First-principles data

formula & space group & system & method & remark & result & experiment \\
\hline
calcium carbide & Cmcm, orthorhombic & (001) face, slab thickness = 7.1 Å & DFT-PBE & - & avg. NN distance rNN 1.718 Å; geometric slab thickness excluding atomic radii 5.640 Å; shortest nearest-neighbor distance 1.310 Å & - \\
PtNiGeSi & P2_1/m, monoclinic & (010) face, slab thickness = 5.4 Å & DFT-PBE & - & WF 4.69 eV & - \\
alpha-quartz silica & P3_221, trigonal & - & DFT-PBE & - & atomic volume 13.4 Å3/atom & volume 12.55 Å³/atom (diffraction) \\
sulfur trioxide & R-3c, rhombohedral & - & PET-MAD-S 1.6 (machine-learned potential) & - & highest zone-center phonon frequency of the computed cell 842.6 cm-1 & - \\
CSi2O6 & C2 & neutral Si vacancy, 36-atom cell & PBE+D3(BJ) & - & M_tot per cell 4 μ_B; max. atomic spin moment ms 0.850 μ_B & - \\
LiNbO3 & C2/c & (001) surface, 14.7 Å film & DFT-PBEsol & - & surface energy per unit area 2.27 J/m^2 & - \\
TlF-I & P4/nmm & - & GLLB-SC & - & electron effective mass 0.40 m0 & - \\
MoAlB MAB phase & - & (001) face, slab thickness = 6.2 Å & DFT-r2SCAN & - & WF 4.44 eV & - \\
ordered Si0.5Ge0.5 & Iba2, orthorhombic & neutral Ge(Si) defect, 32-atom supercell, Si-rich conditions & PET-OMAD-S (machine-learned potential) & - & defect formation energy -0.26 eV & - \\
LiAgF4 & P2_1/c, monoclinic & - & DFT-r2SCAN & - & formation energy from the elements -1.85 eV/atom & - \\
ordered Cd0.5Zn0.5Se & R3m, rhombohedral & (11-20) face, slab thickness = 4.1 Å & DFT-PBEsol & - & EA 3.67 eV & - \\
SiGe2N4 & P2_1/m, monoclinic & (010) face, slab thickness = 7.6 Å & DFT-PBEsol & - & surface energy per unit area 2.36 J/m^2 & - \\
GeBi2Te4 & R-3m & sheet, 1 layer & rev-vdW-DF2 & - & avg. NN distance rNN 3.039 Å; thickness t measured between outermost atomic centres 11.08 Å; a 4.336 Å & - \\
WC-type NbN & P-6m2 & (11-20) surface, 5.9 Å film & DFT (LDA) & doubtful: it includes the strain energy of another functional's geometry & surface energy per unit area 3.27 J/m^2 & - \\
Ag2GeS3 & Cmc2_1, orthorhombic & - & PET-MAD-S 1.6+D3(BJ) (machine-learned potential) & - & atomic volume 21.8 Å3/atom & volume 22.06 Å³/atom (diffraction) \\
Ga2AlAs2Sb & Pmn2_1, orthorhombic & - & PET-OMAD-S (machine-learned potential) & - & formation energy from the elements -0.26 eV/atom & - \\